At the r2SCAN level, Ti2Cu (I4/mmm) shows a formation enthalpy of -0.12 eV per atom. Measurements on it find a formation enthalpy of -24.6 kJ/mol (calorimetry).
According to r2SCAN, Ba$_3$Nb$_4$O$_{12}$ (Im-3m) has a formation enthalpy of -3.11 eV per atom.
At the PBEsol level, HfSnY (P4/nmm) shows a formation enthalpy of -0.60 eV per atom.
At the r2SCAN+U level, Ba$_{16}$Co$_{15}$GaO$_{48}$ (P-1) shows a formation enthalpy of -1.97 eV per atom.
According to HSEsol, Bi$_2$O$_2$Se (I4/mmm) has a formation enthalpy of -0.97 eV per atom. Experiment gives it a formation enthalpy of -437.7 kJ/mol (298 K, temperature dependence of measured decomposition pressure).
At the r2SCAN level, Cu$_8$Sn$_4$Sr$_3$ (P6$_3$mc) shows a formation enthalpy of -0.28 eV per atom.
At the r2SCAN level, AgDySi (P-62m) shows a formation enthalpy of -0.65 eV per atom.
At the r2SCAN level, NbRe$_3$Ta$_4$ (Pmmm) shows a formation enthalpy of -0.40 eV per atom.
According to r2SCAN+rVV10, ordered Hf$_{0.5}$Zr$_{1.5}$N (R-3m) has a formation enthalpy of -1.33 eV per atom.
According to r2SCAN+rVV10, GaS$_2$Se$_3$Y$_6$ (C2/m) has a formation enthalpy of -1.97 eV per atom.
According to r2SCAN+rVV10, AsIn$_3$Se$_6$ (P-1) has a formation enthalpy of -0.51 eV per atom.
According to r2SCAN, MnTaO4 (I41md) has a formation enthalpy of -2.67 eV per atom.
At the HSEsol level, Cs$_7$I$_{24}$NaPd$_4$ (Cm) shows a formation enthalpy of -0.88 eV per atom.
According to r2SCAN, Ga$_2$La$_5$Rh (Pbam) has a formation enthalpy of -0.59 eV per atom.
According to r2SCAN, CoMn$_2$ (Imma) has a formation enthalpy of -0.11 eV per atom.
At the r2SCAN level, MgPd$_6$Sn (P4/mmm) shows a formation enthalpy of -0.48 eV per atom.
At the r2SCAN level, AlMg$_{14}$Sn (P-6m2) shows a formation enthalpy of -0.01 eV per atom.
According to HSE06, Zn2SnSiAs4 (I-4) has a formation enthalpy of -0.26 eV per atom.
At the r2SCAN+rVV10 level, BiInS$_3$ (P2$_1$/m) shows a formation enthalpy of -0.59 eV per atom.
According to r2SCAN, Al2SeO6 (Pnnm) has a formation enthalpy of -2.10 eV per atom.
At the HSE06+D3 level, AgGaSe$_2$ (P-4m2) shows a formation enthalpy of -0.50 eV per atom. In experiments on AgGaSe2 (I-42d), the formation enthalpy is -239.4 kJ/mol (298 K, EMF).
At the r2SCAN+rVV10 level, La5PSe4 (I4/mmm) shows a formation enthalpy of -2.21 eV per atom.
At the r2SCAN level, GeLaSe$_3$ (P2$_1$/c) shows a formation enthalpy of -1.33 eV per atom.
At the r2SCAN level, Ni2GaGe3 (C2221) shows a formation enthalpy of -0.18 eV per atom.